{"compound": "BaInGa3", "space_group": "I-4m2", "method": "PET-MAD-S 1.6 (machine-learned potential)", "elastic constant C44 [GPa]": 36.14, "Poisson's ratio (Hill average)": 0.244, "longitudinal speed of sound in a polycrystal [km/s]": 3.653, "transverse speed of sound in a polycrystal [km/s]": 2.124, "elastic Debye temperature [K]": 242.7}
{"compound": "HfNb2N", "space_group": "P4/nmm", "method": "WC", "calculated band gap [eV]": 0.00}
{"compound": "BeOsGe", "space_group": "I4mm", "method": "N12", "static dielectric constant": 36.7}
{"compound": "Zn3SeTe2", "space_group": "P3m1", "method": "hybrid DFT (HSE06)", "remark": "doubtful: it includes the strain energy of another functional's geometry", "formation energy [eV/atom]": -0.67}
{"compound": "TaSnSSe3", "space_group": "P3m1", "method": "rev-vdW-DF2", "density of states within about 0.2 eV of the Fermi level [states/eV per atom]": 0.380}
{"compound": "Mn4S3Se", "space_group": "Cm", "method": "DFT (r2SCAN)", "remark": "not the ground state", "net magnetic moment [μB/atom]": 2.50}
{"compound": "Ba2FeAuN", "space_group": "P4/mmm", "method": "SevenNet-0 (machine-learned potential)", "elastic constant C44 [GPa]": 6.63, "Poisson's ratio (Hill average)": 0.318, "longitudinal speed of sound in a polycrystal [km/s]": 2.642, "transverse speed of sound in a polycrystal [km/s]": 1.365, "elastic Debye temperature [K]": 155.4}
{"compound": "ScNiGa", "space_group": "P63/mmc", "method": "WC", "density of states within about 0.2 eV of the Fermi level [states/eV per atom]": 0.521}
{"compound": "InGaAsSb", "space_group": "P21/m", "method": "TM", "density of states within about 0.2 eV of the Fermi level [states/eV per atom]": 0.396}
{"compound": "V2STe3", "space_group": "P-3m1", "method": "r2SCAN+rVV10", "net magnetic moment [μB/atom]": 0.33}
{"compound": "YLiAu4", "space_group": "R3m", "method": "DFT (r2SCAN)", "formation energy [eV/atom]": -0.63}
{"compound": "In3Sn2PbSb3", "space_group": "R3", "method": "r2SCAN-L", "volume [Å³/atom]": 30.3}
{"compound": "ZrTiSe4", "space_group": "P2/m", "system": "-3% uniaxial strain along [010], other dimensions held", "method": "DFT (LDA)", "density of states within about 0.2 eV of the Fermi level [states/eV per atom]": 0.245}
{"compound": "Rb3TeF", "space_group": "Pm-3m", "method": "DFT-PBEsol", "volume [Å³/atom]": 32.7}
{"compound": "Sc2RuIn", "space_group": "P4/mmm", "system": "at 3 GPa", "method": "DFT (r2SCAN)", "volume [Å³/atom]": 18.8, "experiment": "Sc2RuIn (P4/mmm) at ambient pressure: volume = 19.23 Å³/atom (293 K, diffraction)"}
{"compound": "HfRu2B2", "space_group": "I4/mmm", "system": "at 4 GPa", "method": "r2SCAN+SOC", "density of states within about 0.2 eV of the Fermi level [states/eV per atom]": 0.572}